According to LDA, monoclinic barium bismuth oxide Ba2Bi2O5 (space group P2_1/c, No. 14) has a calculated energy band gap of 1.86 eV.
At the HSE06 level, trigonal zinc(II) sulfide (space group P3m1, No. 156) (-2.4% (11-20) biaxial strain, out-of-plane dimension fixed) shows a calculated energy band gap of 3.59 eV. Experimentally, unstrained ZnS (cubic, F-43m) has a band gap of 3.68 eV (298 K).
According to HSE06, tetragonal Ca-Mn-Al-In compound CaMnAlIn2 (space group P4/mmm, No. 123) (lattice parameters set to BaMnAlIn2 values) has a calculated energy band gap of 0.00 eV.
According to PBEsol+DMFT, monoclinic CsVAs2Se7 (space group C2, No. 5) (lattice parameters set to CsVAs2S7 values) has a calculated energy band gap of 0.00 eV.
At the r2SCAN+rVV10 level, orthorhombic C4H10N2O4 (space group P2_12_12_1, No. 19) (at p = 2 GPa) shows a calculated energy band gap of 5.26 eV. In experiments on C4H10N2O4 (P212121) at ambient pressure, the optical gap is 5.1 eV (single crystal, UV-vis absorbance and diffuse reflectance edge).
According to r2SCAN, Cu3AsS4 (space group P-43m) (+2% uniaxial strain along [001]) has a calculated energy band gap of 0.00 eV. Experiment gives unstrained Cu3AsS4 (Pmn21) a band gap of 1.24 eV.
According to HSE06, Pd3Cu3Au2 (space group Cmmm) has a calculated energy band gap of 0.00 eV.
According to HSE06, chalcopyrite copper aluminium diselenide has a calculated energy band gap of 2.30 eV. In the lab, it shows a band gap of 2.7 eV.
According to HISS, cubic barium neptunium oxide BaNpO3 (space group Pm-3m, No. 221) (remark: doubtful) has a calculated energy band gap of 0.00 eV.
According to LDA, monoclinic CrO2Cl2 (space group P2_1, No. 4) (at p = 1 GPa) has a calculated energy band gap of 2.21 eV.
According to HSE06+D3(BJ), V2ReS6 (space group Cm) (-0.75% uniaxial strain along [010]) has a calculated energy band gap of 0.00 eV.
According to HSE06, trigonal SnTi3Se6Te2 (space group P3m1, No. 156) (at p = 4.5 GPa) has a calculated energy band gap of 0.00 eV.
According to DD-RSH-CAM, SrPbHgO2Cl2 (space group Cm) (on the lattice of BaPbHgO2Cl2) has a calculated energy band gap of 5.23 eV.
At the TM level, orthorhombic Co-Ni-Cu compound CoNi6Cu5 (space group Immm, No. 71) shows a calculated energy band gap of 0.00 eV.
At the rev-vdW-DF2 level, orthorhombic AlB2N2As (space group Fmm2, No. 42) shows a calculated energy band gap of 0.99 eV.
According to r2SCAN+rVV10, cubic Fe-In compound Fe3In (space group Pm-3n, No. 223) has a calculated energy band gap of 0.00 eV.